DFT results

According to optB88-vdW, S2 Se4 Sn3 in P3m1, No. 156 has a computed smallest direct gap of 0.939 eV. According to AM05, B31 NiSi ([010] axis strained uniaxially by +2.25%) has a DOS near E_F (about ±0.2 eV) of 0.242 states/eV per atom, an E_strain of 1.964 meV atom⁻¹ and a uniaxial tensile stress (negative in compression) of 2.424 GPa. According to HSE06, S1 Sn1 in Pnma, No. 62 (uniaxially strained by +2.4% along [001], zero transverse strain) has a computed smallest direct gap of 1.283 eV. Experiment gives unstrained S1 Sn1 (alpha-S1 Sn1, orthorhombic Pnma) a smallest direct gap of 1.3 eV (single crystal, 300 K, spectroscopic ellipsometry). At the MACE-MPA-0 (machine-learned potential) level, In1 V3 in Pm3̄n, No. 223 (external pressure of 6 GPa) shows a lowest zone-centre optic mode frequency (negative when imaginary) of 65.64 cm⁻¹.